DFT results

Compound; Space group; Case; Theory; Result; measured
Li₅Sb; R32, no. 155; under biaxial strain of -0.8% in the (0001) plane; PET-MAD-S 1.6 (machine-learned potential); "strain energy 0.381 meV atom⁻¹; average in-plane stress (tensile positive) -0.421 GPa"; -
WS₃ (tungsten trisulphide); P6/mmm, no. 191; -; GFN1-xTB (tight binding); average volume per atom 27.6 Å3/atom; -
Ta₂GeTe; Imm2, no. 44; +3% (010) biaxial strain, out-of-plane dimension fixed; PBEsol; "⟨dNN⟩ 2.696 Å; minimum distance from Ge to its nearest neighbors 2.635 Å; longest Ge bond length in the first coordination shell 2.691 Å"; -
TiTaW₂; P3̄m1, no. 164; -1% [112̄0] uniaxial strain; PBEsol; calculated band gap Eg 0.00 eV; -
Ag₅PS₄Cl₂; Amm2, no. 38; under biaxial strain of +1.6% in the (010) plane; PBE; "longest Cl bond length in the first coordination shell 2.708 Å; lattice strain perpendicular to the (010) planes -1.376 %"; -
Ge₂Sc₂Te₅; P3̄m1, no. 164; +1.5% [0001] uniaxial strain; B3LYP; calculated minimum direct band gap 1.607 eV; -
LiPdCd₂; Fm3̄m, no. 225; pressure: 5 GPa; SCAN; "near-Fermi-level density of states (DOS, window half-width ≈ 0.2 eV) 0.297 states/eV per atom; mean Fermi velocity ⟨vF⟩ 11.64 10⁵ m/s"; -
ordered In₀.₄Ga₀.₆N; R3m, no. 160; -; LDA; directional harmonic mean hole mass ⟨1/mh*⟩⁻¹ 0.234 m0; -
2H-carborundum; P6₃mc, no. 186; initialized in the wurtzite phase; PBEsol; calculated minimum direct band gap 3.848 eV; SiC (cubic, F-43m): smallest direct gap = 6.0 eV (300 K)
Zr₂Co₂In; P4/mbm, no. 127; -; BLYP; average volume per atom 17.7 Å3/atom; -
α-SnO; P4/nmm; +0.8% biaxial strain in the (001) plane; LDA; average volume per atom 16.9 Å3/atom; unstrained SnO (P4/nmm): volume = 17.48 Å³/atom (diffraction)
YFe₄Al₈; I4/mmm, no. 139; under biaxial strain of +1.6% in the (001) plane; PET-OMat-S (machine-learned potential); "strain energy 6.919 meV atom⁻¹; average in-plane stress (tensile positive) 4.584 GPa"; -
Ag2CuIn; P3m1; -; PBE; average volume per atom 18.0 Å3/atom; -
Ni₂Cu₂In₃Sn; Pmm2, no. 25; with the lattice vectors of Au₂Cu₂In₃Sn; PBEsol; near-Fermi-level density of states (DOS, window half-width ≈ 0.2 eV) 0.587 states/eV per atom; -
CsCl-type LiAg; Pm-3m; -; CHGNet 0.3.0 (machine-learned potential); "C11 35.00 GPa; C12 38.95 GPa; C44 24.73 GPa"; -
Cu₂Ag₅In₃; Pm, no. 6; under biaxial strain of +3% in the (001) plane; PBE; average volume per atom 19.7 Å3/atom; -